Calculations on Mn2OSe (space group P-4m2, no. 115) (-2% equibiaxial strain in (001)) with PET-OMat-S (machine-learned potential) yield a cell volume per atom of 19.5 A^3/atom.
With r2SCAN, we obtain for HfNbNO3 (space group P21, no. 4) a cell volume per atom of 11.1 A^3/atom.
Calculations on Sn2STe (space group P4/mmm, no. 123) with r2SCAN yield a cell volume per atom of 28.8 A^3/atom.
With MACE-MPA-0 (machine-learned potential), we obtain for Ag2PbAsI (space group P3m1, no. 156) (+1.5% equibiaxial strain in (0001)) a cell volume per atom of 29.8 A^3/atom.
With r2SCAN, we obtain for Sr2PdO3 (space group Immm, no. 71) (-1% axial strain in the [001] direction) a cell volume per atom of 15.1 A^3/atom. Measurements on unstrained Sr2PdO3 (Immm) find a volume of 15.10 Å³/atom (diffraction).
With PBEsol, we obtain for ZnCo2S4 (space group Fd-3m) a cell volume per atom of 15.3 A^3/atom.
With PBE, we obtain for FeGa4 (space group Im-3m, no. 229) (remark: doubtful) a cell volume per atom of 17.3 A^3/atom.
With vdW-DF-cx, we obtain for BaS (space group P63/mmc) (started as NiAs type) a cell volume per atom of 32.6 A^3/atom. Measurements on BaS (Fm-3m) find a volume of 32.58 Å³/atom (diffraction).
With PBE, we obtain for Co3FeSi4 (space group R3, no. 146) a cell volume per atom of 11.0 A^3/atom.
With rigid-ion Morse (force field), we obtain for GeSi2O6 (space group C2) (+1.2% uniaxial strain along [001]) a cell volume per atom of 13.9 A^3/atom.
With PBEsol, we obtain for HfSnO4 (space group Cmmm, no. 65) (+2.4% axial strain in the [100] direction) a cell volume per atom of 12.5 A^3/atom.
With SevenNet-0+D3(BJ) (machine-learned potential), we obtain for alpha-Si3N4 a cell volume per atom of 10.5 A^3/atom. When Si3N4 (P31c) is measured, the volume is 10.49 Å³/atom (diffraction).
With MACE-MPA-0 (machine-learned potential), we obtain for MgY2O4 (space group I4/mmm, no. 139) a cell volume per atom of 12.3 A^3/atom.
With WC, we obtain for A7 Sb (+0.75% equibiaxial strain in (0001)) a cell volume per atom of 30.6 A^3/atom. In experiments on unstrained Sb (R-3m), the volume is 29.96 Å³/atom (4 K, diffraction).
Calculations on ZnCdBi4O12 (space group Pm) (-1.6% biaxial strain in the (100) plane) with PBE yield a cell volume per atom of 14.2 A^3/atom.
Calculations on Hf2GeSiO8 (space group I-4, no. 82) with PBEsol yield a cell volume per atom of 10.0 A^3/atom.